{"compound": "Na4MnNiCl8", "space_group": "P2/m", "method": "revPBE", "remark": "doubtful: it includes the strain energy of another functional's geometry", "E_f [eV atom⁻¹]": -1.35}
{"compound": "SnGeTe2", "space_group": "Cm, No. 8", "system": "(010) face, t_film = 6.4 Å", "method": "DFT (PBEsol)", "electron affinity [eV]": 4.26}
{"compound": "InBiSe3", "space_group": "R3m, No. 160", "system": "2D sheet, N = 2 layers", "method": "PBE+D3(BJ)", "computed direct band gap [eV]": 1.111}
{"compound": "cubic ScN", "system": "(001) face, t_film = 20.3 Å", "method": "DFT (r2SCAN)", "electron affinity [eV]": 3.39}
{"compound": "B2 CoTi", "space_group": "Pm-3m", "system": "(110) surface, 4.2 Å film", "method": "DFT (r2SCAN)", "remark": "doubtful", "work function [eV]": 4.17}
{"compound": "AlMn2B2 MAB phase", "system": "Co atom occupying a Mn lattice site (CoMn), 1/10 substitution", "method": "DFT (PBEsol)", "DOS near EF (about ±0.4 eV) [states/eV per atom]": 0.576, "spin polarization near the Fermi level [%]": 4.19, "cell spin magnetic moment [Bohr magnetons]": 3.409, "maximum atom-resolved spin moment [Bohr magnetons]": 0.729}
{"compound": "GeCrTe3", "system": "2D sheet", "method": "DFT (r2SCAN)", "electron affinity [eV]": 4.44}
{"compound": "wurtzite CdO", "space_group": "P63mc, No. 186", "system": "(0001) biaxial strain, ε∥ = -1%", "method": "DFT (PBEsol)", "cell length a [angstrom]": 3.601, "c lattice constant [angstrom]": 5.781}
{"compound": "ZrHf2S6", "space_group": "P-3m1, No. 164", "system": "As atom occupying a S lattice site (AsS) (site 2 of 3), 1/24 substitution", "method": "DFT (LDA)", "computed energy gap between occupied and unoccupied states [eV]": 0.000}
{"compound": "WC-type TaC", "space_group": "P-6m2, No. 187", "system": "(11-20) face, t_film = 9.1 Å", "method": "DFT (LDA)", "DOS near EF (about ±0.2 eV) [states/eV per atom]": 0.551}
{"compound": "Ir4KO8", "space_group": "I4/m, No. 87", "method": "DFT (PBE)", "remark": "doubtful", "DOS near EF (about ±0.4 eV) [states/eV per atom]": 0.538}
{"compound": "tetragonal TlSe", "space_group": "I4/mcm, No. 140", "method": "DFT (PBE)", "computed band gap Eg [eV]": 0.20, "measured": "band gap = 0.74 eV (298 K)"}
{"compound": "CdHg2Te3", "system": "(010) film, about 14 Å thick ({110} on the underlying cubic axes), with Se for the outermost Te", "method": "RPBE", "electron affinity [eV]": 4.64}
{"compound": "Zr6CN5", "space_group": "P-3m1, No. 164", "method": "PET-OMat-S (machine-learned potential)", "C44 [GPa]": 153.8, "Voigt-Reuss-Hill Poisson ratio ν_VRH": 0.257}
{"compound": "BN", "space_group": "P-6m2, No. 187", "method": "DFT (PBEsol)", "remark": "doubtful", "hole effective mass mh* harmonically averaged over directions [m_e]": 0.905}
{"compound": "InSc2YN4", "space_group": "I4/mmm, No. 139", "system": "(100) face, t_film = 11.6 Å", "method": "DFT (LDA)", "remark": "doubtful: it includes the strain energy of another functional's geometry", "γ_surf [J/m2]": 1.24}
{"compound": "3R-NbS2", "space_group": "R3m, No. 160", "system": "2D sheet, 1 monolayer", "method": "r2SCAN+rVV10", "DOS near EF (about ±0.2 eV) [states/eV per atom]": 0.926}
{"compound": "Li2GeO3", "space_group": "Cmc21, No. 36", "system": "(100) face, t_film = 4.8 Å", "method": "DFT (r2SCAN)", "computed direct band gap [eV]": 4.442, "measured": "bulk Li2GeO3 (Cmc21): optical gap = 6.0 eV"}
{"compound": "GaAlIn3N2As3", "space_group": "Cm, No. 8", "method": "MACE-MPA-0 (machine-learned potential)", "compression modulus [GPa]": 72}
{"compound": "AlScN2", "space_group": "P4/mmm, No. 123", "system": "(110) face, t_film = 6.4 Å", "method": "hybrid DFT (HSE06)", "E_vac − E_VBM [eV]": 4.16}
{"compound": "AlBaSi", "space_group": "P-6m2, No. 187", "method": "DFT (PBEsol)", "E_f [eV atom⁻¹]": -0.41}
{"compound": "MoReSn2S8", "space_group": "Pmm2", "system": "Sb substituting for Sn (site 2 of 2), 1 in 4", "method": "PBE+D3(BJ)", "DOS near EF (about ±0.4 eV) [states/eV per atom]": 0.343}
{"compound": "GaAlAs2", "space_group": "Cm", "system": "(010) surface, 8.0 Å film", "method": "PET-MAD-S 1.6+D3(BJ) (machine-learned potential)", "γ_surf [J/m2]": 0.83}
{"compound": "Si6CSnGe4", "space_group": "Cm, No. 8", "method": "DFT (r2SCAN)", "DOS near EF (about ±0.4 eV) [states/eV per atom]": 0.102}